Comparing methods with experiment: formation energy

DyH2 (Fm-3m)
- calculated, DFT (r2SCAN): -0.807 eV/atom
- calculated, DFT-PBE: -0.691 eV/atom
- expt.: -52.7 kcal/mol, or -0.762 eV/atom (formation enthalpy, from dissociation pressures)

Cu3Sn (Pmmn)
- calculated, MACE-MPA-0 (machine-learned potential): 0.005 eV/atom
- calculated, optB88-vdW: 0.029 eV/atom
- calculated, DFT-PBE: 0.005 eV/atom
- calculated, BEEF-vdW: 0.011 eV/atom
- calculated, DFT-PBEsol: 0.015 eV/atom
- expt.: -32.8 kJ/mol, or -0.085 eV/atom (formation enthalpy, orthorhombic Cu3Ti type)

Na2S2O6·2H2O (Pnma)
- calculated, DFT (r2SCAN): -1.465 eV/atom
- expt.: -542.5 kcal/mol for Na2S2O6(H2O)2, or -1.47 eV/atom (formation enthalpy, 298 K)

cubic SrF2 (Fm-3m)
- calculated, HSEsol: -4.122 eV/atom
- calculated, BEEF-vdW, with its ensemble's spread: -4.107 eV/atom
- calculated, r²SCAN+U: -4.254 eV/atom
- calculated, DFT-PBE: -3.931 eV/atom
- calculated, PBE0: -4.101 eV/atom
- calculated, hybrid DFT (HSE06): -4.081 eV/atom
- calculated, DFT (LDA): -4.199 eV/atom
- calculated, PBE+D2: -4.07 eV/atom
- expt.: -289 kcal/mol, or -4.18 eV/atom (formation enthalpy, 298 K)

CaBr2·6H2O (P321)
- calculated, r²SCAN+rVV10: -1.276 eV/atom
- calculated, SevenNet-l3i5 (machine-learned potential): -1.186 eV/atom
- calculated, r²SCAN+D3: -1.273 eV/atom
- calculated, DFT-PBEsol: -1.28 eV/atom
- expt.: -597.2 kcal/mol for CaBr2(H2O)6, or -1.233 eV/atom (formation enthalpy, 298 K)
- expt.: -599 kcal/mol for CaBr2(H2O)6, or -1.237 eV/atom (formation enthalpy, 298 K)
- expt.: -2503 kJ/mol for CaBr2(H2O)6, or -1.235 eV/atom (formation enthalpy, trigonal)

FeF2 (P42/mnm)
- calculated, HSEsol: -2.557 eV/atom
- expt.: -711.6 kJ/mol, or -2.458 eV/atom (formation enthalpy, 298 K)
- expt.: -706 kJ/mol, or -2.44 eV/atom (formation enthalpy, 298 K)
- expt.: -703 kJ/mol, or -2.43 eV/atom (formation enthalpy, 298 K)
- expt.: -711.3 kJ/mol, or -2.457 eV/atom (formation enthalpy, 298 K)

Co(SCN)2 (C2/m)
- calculated, DFT (LDA): 0.065 eV/atom
- calculated, rev-vdW-DF2: 0.109 eV/atom
- calculated, r²SCAN+rVV10: 0.13 eV/atom
- calculated, DFT (r2SCAN): 0.139 eV/atom
- expt.: 101 kJ/mol, or 0.15 eV/atom (formation enthalpy, 298 K)

antifluorite Mg2Si
- calculated, PBE0: -0.198 eV/atom
- calculated, DFT (r2SCAN): -0.204 eV/atom
- calculated, PET-MAD-S 1.6 (machine-learned potential): -0.207 eV/atom
- calculated, HSEsol: -0.187 eV/atom
- calculated, DFT (LDA): -0.172 eV/atom
- calculated, hybrid DFT (HSE06): -0.19 eV/atom
- calculated, vdW-DF3-opt2: -0.169 eV/atom
- calculated, vdW-DF-cx: -0.168 eV/atom
- expt.: -67 kJ/mol, or -0.23 eV/atom (formation enthalpy)
- expt.: -63.59 kJ/mol, or -0.2197 eV/atom (formation enthalpy, cubic)